Q: What does r2SCAN give for MgCu2-type ZrV₂?
A: The volume is 17.0 Å³ per atom.
When it is measured, the volume is 17.23 Å³/atom (diffraction).

Task: estimate the r2SCAN result for InGaF₆ in R3̄, #148.
Answer: mean surface energy of the equilibrium shape 0.83 J/m², share of the equilibrium shape on its main form of face 28 %, flatness of the equilibrium shape 1, elongation of the equilibrium shape 1.02, sphericity of the equilibrium shape 0.95 and formation energy of a 5 nm particle -2.775 eV per atom

Task: estimate the r2SCAN result for Mg₂Rh in I4/mmm, #139.
Answer: volume 16.9 Å³ per atom

Task: estimate the r2SCAN result for the (100) surface of AcAuPb in F-43m (another cut).
Answer: surface energy 0.89 J/m²